DFT results

Compound  Space group  Case  Theory  Remark  Result  measured
Cu2HgSiSe2Te2  C2  I substituting for Se, 1 in 8  r2SCAN meta-GGA  doubtful  energy of substitution 1.12 eV  -
Nb6Ni7 mu phase(10-11) slab  -  film 12.4 angstroms in thickness  HISS  -  work function Φ 4.13 eV  -
ZrCoPt2  -  film, in (100) orientation,, ~8 Å thick ({110} of the parent tetragonal lattice), outermost Co replaced by Ir  DFT-LDA  -  D(E) averaged from about 0.2 eV below to about 0.2 eV above E_F 0.858 states/eV per atom; near-E_F spin polarization -17.57 %; highest spin magnetic moment among all atomic sites 0.913 μ_B  -
D022 NbAl3(100) slab  -  film 5.7 angstroms in thickness  r2SCAN meta-GGA  -  work function Φ 4.44 eV  -
Mg2BrI3  Pm  neutral I vacancy (site 3 of 3), 24-atom cell, from the pure elements  HSE06+D3(BJ)  doubtful: it includes the strain energy of another functional's geometry  formation enthalpy 4.18 eV  -
CaMg4La5(110) slab  P4/mmm  film 5.6 angstroms in thickness  HSE06 hybrid DFT  -  computed bandgap 0.00 eV  -
KInBr3  P-3  Tl substituting for In (site 2 of 2), 1 in 8  OFR2  doubtful: it includes the strain energy of another functional's geometry  energy of substitution 0.83 eV  -
CaMgZn2Se4  Amm2  -  r2SCAN meta-GGA  -  atomic volume 27.8 Å3/atom  -
TiPd  P4/mmm  Cu_Pd, 1 of 16 replaced  r2SCAN meta-GGA  -  cell parameter a 2.811 angstrom; c-axis length 3.854 angstrom; avg. dopant–NN distance (12 neighbors) 2.759 angstrom; relative variation of the volume per atom -0.501 %  -
La3IrAu  Cmcm  (100) surface, 8.3 Å film  HSEsol  -  work function Φ 2.79 eV  -
FrLiPo  P4/nmm  Na_Li, 1 of 8 replaced  r²SCAN+rVV10  -  computed widest band gap in the vicinity of the Fermi level 1.667 eV; computed E_LUMO − E_HOMO 1.667 eV  -
Fe6CoPtNi4  Cm  Pt_Ni^{0} (site 1 of 4), 36-atom cell, μ_i = μ_i(pure element)  HSE06 hybrid DFT  doubtful: it includes the strain energy of another functional's geometry  formation enthalpy -0.67 eV  -
LiC2HO2(010) slab  P-1  film 4.7 angstroms in thickness  DFT (PBEsol)  -  specific surface energy 0.28 J/m²  -
LaS2(100) slab  Pnma  film 4.0 angstroms in thickness  HISS  -  EA 2.74 eV  -
VRu2Zn  Fm-3m  (110) surface, 4.2 Å film  r2SCAN meta-GGA  -  average nearest-neighbor distance ⟨d_NN⟩ 2.365 angstrom; slab thickness d between the centres of the outermost atoms 2.655 angstrom; smallest interatomic separation 2.281 angstrom  -
Zn2GeSiN4  I-4  Sn_Ge, 1 of 4 replaced  r2SCAN meta-GGA  -  cell parameter a 4.524 angstrom; c-axis length 8.625 angstrom; avg. dopant–NN distance (4 neighbors) 2.031 angstrom; relative variation of the volume per atom 2.294 %  -
AgCu2Zn3  P4/mmm  Ag_Zn^{0} (14-fold site), 24-atom cell, μ_i = μ_i(pure element)  r2SCAN meta-GGA  -  formation enthalpy 0.58 eV  -
Cu4Hg2Sn2Te7I  Cm  far pair  r2SCAN meta-GGA  -  cell parameter a 26.48 angstrom; lattice constant b 8.850 angstrom; c-axis length 8.876 angstrom; shortest I–I distance 5.717 angstrom  -
VAlO3(110) slab  P2_1/m  film 10.4 angstroms in thickness  PET-OMat-S+D3(BJ) (machine-learned potential)  not the ground state  specific surface energy 1.48 J/m²  -
UFe2Si2  I4/mmm  -  DFT (PBEsol)  -  cell parameter a 3.903 angstrom; c-axis length 9.152 angstrom; theoretical density 9.666 g/cc; average nearest-neighbor distance ⟨d_NN⟩ 2.393 angstrom; smallest interatomic separation 2.239 angstrom  a = 3.945 Å
YbIn3  -  film, in (111) orientation,, thickness ~8 Å, Pb replacing the outermost In atoms  HSE06 hybrid DFT  doubtful  D(E) averaged from about 0.2 eV below to about 0.2 eV above E_F 0.117 states/eV per atom  -
Ag2CuAl  P4mm  -  r2SCAN meta-GGA  -  cell parameter a 2.989 angstrom; c-axis length 6.770 angstrom  -
WSTe  R3m  sheet, 1 layer  evGW0@r²SCAN  -  computed minimum direct band gap 2.656 eV  -
Y2TaNbO8  P1  -  HSE06 hybrid DFT  -  computed widest band gap in the vicinity of the Fermi level 5.080 eV; computed E_LUMO − E_HOMO 5.080 eV  -